Q: What does DSH give for Cs2TiF4Cl2 [C2/m] (+0.8% biaxial strain in the (001) plane)?
A: The calculated band gap is 8.14 eV.

Task: estimate the PBEsol result for LaNiSn2Ge [I4mm].
Answer: softest optical mode frequency at q = 0 (negative if unstable) 83.73 cm⁻¹, e-ph resistivity at room temperature (I ∥ ab) 15.23 μΩ-cm, phonon resistivity ρ$_{ph}$ parallel to c at room temperature 51.53 μΩ-cm, λ$_{e}$-ph 0.259 and 300 K electron mean free path 11.58 nm

Task: estimate the mTASK result for Li1 Pb1 Rh1 Ti1 [F$\bar{4}$3m].
Answer: hole effective mass (harmonic mean over directions) 0.701 mₑ

Q: What does AM05 give for Al1 As2 Ga2 P1 [I$\bar{4}$m2] (under uniaxial strain of +3% in the [100] direction)?
A: The calculated smallest valence-to-conduction band gap at the same k-point is 1.088 eV.

Q: What does optPBE-vdW give for Au1 Cu3 Li2 [P4/mmm] (same cell size and shape as Pd$_{2}$AuCu$_{3}$) (remark: without LO-TO splitting)?
A: The maximum zone-center phonon frequency (no LO-TO splitting) is 360 cm⁻¹.

Q: What does r2SCAN+D3(BJ)-ATM give for Ca2ThTe3S [Amm2]?
A: The average electron effective mass is 0.52 mₑ.

Task: estimate the HSE06+D3 result for Br4 Li1 Y1 [C2/m].
Answer: softest optical mode frequency at q = 0 (negative if unstable) 52.87 cm⁻¹

Q: What does PBEsol give for Pb3 Si3 Sn2 [Amm2]?
A: The enthalpy of formation is 0.34 eV per atom.

Task: estimate the HISS result for PdCuAsO [P4/nmm].
Answer: electronic density of states near the Fermi level (within about 0.2 eV) 0.384 states/eV per atom

Q: What does PET-OMAD-S (machine-learned potential) give for Hf3TiC4 [Pm-3m]?
A: The enthalpy of formation is -0.95 eV per atom.

Q: What does PBEsol give for fcc Pt ([111] axis strained by +3%, remaining dimensions unchanged)?
A: The electronic density of states near the Fermi level (within about 0.2 eV) is 1.834 states/eV per atom, the ⟨v$_{F}$⟩ is 4.159 10⁵ m/s, the ħω_p (directional average) is 8.704 eV, the in-plane Drude plasma frequency is 8.920 eV, the c-axis unscreened plasma energy is 8.253 eV and the bulk resistivity × MFP, directional mean is 3.558 10⁻¹⁶ Ω m².
Measurements on unstrained Pt (Fm-3m) find a plasma energy of 5.15 eV (Drude fit by eye to infrared optical constants) and a plasma energy of 5.1 eV.

Task: estimate the r2SCAN result for 9R-BaSiO$_{3}$ (under biaxial strain of -1.2% in the (11$\bar{2}$0) plane).
Answer: cell volume per atom 11.6 Å³ per atom

Task: estimate the EV93 result for Cs1 H1 I2 [I4/mcm].
Answer: mean clamped-ion dielectric constant 3.068, direction-averaged n(0) 1.752 and linear birefringence (e-ray index minus o-ray index) -0.229

Task: estimate the AM05+U+SOC result for Hf1 Mg1 N4 Ti1 Zn1 [P2/m] (under biaxial strain of +1.2% in the (001) plane).
Answer: calculated smallest valence-to-conduction band gap at the same k-point 0.705 eV

Task: estimate the HSE06 result for MgYIr2Ga2 [P-3m1] (+2% biaxial strain in the (0001) plane, other dimensions held) (remark: without LO-TO splitting).
Answer: maximum zone-center phonon frequency (no LO-TO splitting) 288 cm⁻¹

Task: estimate the PET-OMat-S (machine-learned potential) result for Cs1 Er1 S2 [R$\bar{3}$m] (under biaxial strain of -2.4% in the (0001) plane) (remark: without LO-TO splitting).
Answer: maximum zone-center phonon frequency (no LO-TO splitting) 278 cm⁻¹

Task: estimate the MS2 result for Li1 Pd1 Sn1 Y1 [F$\bar{4}$3m].
Answer: cell volume per atom 18.6 Å³ per atom

Q: What does LDA give for orthorhombic SiS$_{2}$ [Ibam] (under uniaxial strain of +3% in the [100] direction) (remark: doubtful: it relaxed to a cell whose proportions differ from the given one's by over 8%; without LO-TO splitting)?
A: The maximum zone-center phonon frequency (no LO-TO splitting) is 621 cm⁻¹.
Measurements on unstrained SiS2 (bulk chain structure of edge-sharing tetrahedra, Ibam) find a highest zone-centre phonon of 630 cm⁻¹ (Raman).

Task: estimate the HSE12s result for P1 Sn1 Sr1 [P4/nmm] (remark: without LO-TO splitting).
Answer: maximum zone-center phonon frequency (no LO-TO splitting) 364 cm⁻¹

Q: What does PET-MAD-S 1.6 (machine-learned potential) give for Ac2 Cs2 S3 Se1 [Pm] (under uniaxial strain of +0.8% in the [100] direction)?
A: The E$_{strained}$ − E$_{unstrained}$ is 0.363 meV/atom and the σ (uniaxial, tension positive) is 0.436 GPa.

Task: estimate the PBEsol result for Ag2 Mn1 Se4 Sn1 [I$\bar{4}$2m] (same cell size and shape as Ag$_{2}$CdSnSe$_{4}$).
Answer: softest optical mode frequency at q = 0 (negative if unstable) 36.95 cm⁻¹

Q: What does r2SCAN give for Br2 I1 Li1 [P6$_{3}$/mmc] (under uniaxial strain of +2% in the [1$\bar{1}$00] direction)?
A: The cell volume per atom is 31.9 Å³ per atom.

Task: estimate the PBEsol result for Al1 B2 Ga1 N4 [Pm].
Answer: longitudinal acoustic velocity (polycrystalline average) 10.60 km s⁻¹, v$_{t}$ (polycrystal) 6.267 km s⁻¹ and Debye temperature from elastic wave velocities 1025 K

Task: estimate the LDA result for AuS [C2/m] (-0.75% biaxial strain in the (100) plane) (remark: doubtful: it relaxed to a cell whose proportions differ from the given one's by over 8%).
Answer: E$_{strained}$ − E$_{unstrained}$ 0.501 meV/atom and mean biaxial stress (tension positive) -0.519 GPa

Task: estimate the rVV10 result for Mo3 S12 W1 [P4] (remark: doubtful: the cell and its end members may not have kept one structure).
Answer: WS$_{3}$–MoS$_{3}$ mixing energy (P4/ncc endmembers as reference) 0.047 meV/atom

Q: What does HSE06 give for Mg1 Ni3 S4 [P$\bar{4}$3m] (remark: without LO-TO splitting)?
A: The maximum zone-center phonon frequency (no LO-TO splitting) is 460 cm⁻¹.

Task: estimate the WC result for Mo6GeSi2 [P-62m].
Answer: calculated band gap 0.00 eV

Q: What does HSE06 give for As2 Ba1 Ir1 Ni1 [I$\bar{4}$m2] (remark: without LO-TO splitting)?
A: The maximum zone-center phonon frequency (no LO-TO splitting) is 250 cm⁻¹.

Task: estimate the PBEsol result for YCu2Si2 [I4/mmm].
Answer: enthalpy of formation -0.67 eV per atom

Task: estimate the r2SCAN result for ScVB4 [Immm] (on the lattice of ScTaB4).
Answer: room-temperature resistivity 17.1 μΩ-cm

Task: estimate the PET-MAD-S 1.6 (machine-learned potential) result for Br3 Cl2 In4 Tl1 [C2/m].
Answer: Debye temperature from elastic wave velocities 97.93 K

Q: What does r2SCAN give for AlTe [Fm-3m] (-1.5% uniaxial strain along [001]) (remark: without LO-TO splitting)?
A: The maximum zone-center phonon frequency (no LO-TO splitting) is 161 cm⁻¹.